DFT results

crystal; symmetry; theory; V/N [Å3/atom]; experimental value
monoclinic HgAl4Sb4Te; Cm; PBEsol; 30.2; -
rhombohedral Pd3Sn; R-3m; LDA; 15.3; Pd3Sn (Pm-3m): volume 15.71 Å³/atom (diffraction)
trigonal Nb4V2C3; P31m; PBEsol; 12.8; -
Au3SnSb2; Fmmm; r2SCAN; 23.2; -
monoclinic BaSr2Mg3O6; C2; SevenNet-0 (machine-learned potential); 16.4; -
monoclinic CsLiCdO2; C2/m; BLYP; 19.2; -
InCrO2; R-3m; PBEsol; 12.6; -
LaBiO2Se; P21/m; r2SCAN+D4; 21.0; -
RbCaF3; P4/mbm; r2SCAN+D3(BJ)-ATM; 17.3; RbCaF3 (Pm-3m): volume 17.56 Å³/atom (diffraction)
cubic Po4S5O3; P-43m; PET-MAD-S 1.6 (machine-learned potential); 20.4; -
Ag2In2STeSe2; C2; HSE06; 28.7; -
monoclinic HfZrIr6Ge8; Cm; PET-OMat-S (machine-learned potential); 17.1; -